Simulation summary

When B₄N₂PAs (P3m1, #156) is calculated with HISS (remark: doubtful), the calculated smallest direct gap is 1.238 eV.

Experiment gives SiC (cubic, F-43m) at ambient pressure a smallest direct gap of 6.0 eV (300 K). When 15R-carborundum (at 5 gigapascals) is calculated with r2SCAN meta-GGA, the calculated smallest direct gap is 3.691 eV.

We ran mTASK on Al₂S₂Se (Imm2, #44) and found that its calculated smallest direct gap is 2.849 eV.

When HgZn₂CdSSe₃ (Cm, #8) (under biaxial strain of +1.5% in the (001) plane, other dimensions fixed) is calculated with BEEF-vdW, the calculated smallest direct gap is 0.237 eV.

When Sc2InGaN4 (Cm) is calculated with HSE06 hybrid DFT, the calculated smallest direct gap is 2.612 eV.

We ran HSE06 hybrid DFT on Ga₅N₄P (Imm2, #44) and found that its calculated smallest direct gap is 0.636 eV.

We ran HSE06@PBE on GaAl3Sb4 (I-42m) and found that its calculated smallest direct gap is 1.597 eV.

When Na₂Ga₂Se₃Te (C2, #5) is calculated with HSE06 hybrid DFT, the calculated smallest direct gap is 2.680 eV.

When CsKRb2Na4Te4 (I4mm) is calculated with DFT (PBEsol), the calculated smallest direct gap is 1.986 eV.

We ran HSE06 hybrid DFT on GaBNP (P3m1, #156) (under biaxial strain of -4.5% in the (10-10) plane, other dimensions fixed) and found that its calculated smallest direct gap is 1.568 eV.

When In4P3As (P3m1) (+1.6% uniaxial strain along [0001]) is calculated with DFT (PBEsol), the calculated smallest direct gap is 0.151 eV.

We ran HSE06 hybrid DFT on PbAg₂Se₂ (lead silver selenide) (I4/mmm, #139) and found that its calculated smallest direct gap is 0.769 eV and its median energy of the optical transitions is 3.387 eV.

When Zn₂ScIn₃O₈ (zinc scandium indium oxide) (R-3m, #166) is calculated with DSH, the calculated smallest direct gap is 4.633 eV.

When AgZnAsO₄ (I-4, #82) (biaxially strained by -0.75% in the (001) plane) is calculated with HISS, the calculated smallest direct gap is 4.291 eV.

When NaHTe (P2₁/m, #11) is calculated with TASK, the calculated smallest direct gap is 3.433 eV.

When SnGe₇Si₄ (P1, #1) (biaxially strained by -0.8% in the (001) plane) is calculated with HSE06 hybrid DFT, the calculated smallest direct gap is 1.127 eV.

We ran HISS on Zn₆HgSe₃Te₄ (R3m, #160) and found that its calculated smallest direct gap is 0.944 eV and its hole mass (harmonic mean over directions) is 0.306 m_e.

When LiScAuTl intermetallic (F-43m, #216) is calculated with r2SCANh, the calculated smallest direct gap is 1.410 eV.

When YCdInO₄ (yttrium cadmium indium oxide) (R3m, #160) is calculated with SCAN0, the calculated smallest direct gap is 3.373 eV.

We ran HSE06+D3(BJ) on germanium(IV) sulfide (P2₁/c, #14) (lattice fixed to that of SiS₂) and found that its calculated smallest direct gap is 3.278 eV.

We ran rVV10 on Cd₃Zn₂S₅ (cadmium zinc sulfide) (R3m, #160) and found that its calculated smallest direct gap is 1.025 eV.

As measured, AlN (F-43m) has a smallest direct gap of 5.93 eV (film, spectroscopic ellipsometry). When zincblende aluminium nitride (at 4 gigapascals) is calculated with HSE06 hybrid DFT, the calculated smallest direct gap is 5.749 eV.

When Ba₄Po₃S (Pm-3m, #221) is calculated with DFT (PBEsol), the calculated smallest direct gap is 1.403 eV.

When In₂AlAsSb₂ (P3m1, #156) (biaxially strained by +2% in the (0001) plane) is calculated with HSE06 hybrid DFT, the calculated smallest direct gap is 0.199 eV, the energy relative to the unstrained cell is 8.090 meV/atom and the mean in-plane stress, positive in tension is 2.044 GPa.